NaSrP (P-62m, hexagonal) by r2SCAN+rVV10 => V/N 25 A^3/atom
Sn(OH)I (P2_1/m, monoclinic) by rev-vdW-DF2 => V/N 23 A^3/atom
LaZnGa2AlP4O (P6_3mc, hexagonal) by HSE06 => V/N 20 A^3/atom
TaSn2 (P6_222, hexagonal) by r2SCAN => V/N 21 A^3/atom; vs measured: TaSn2 (Fddd): volume 22.04 Å³/atom (diffraction)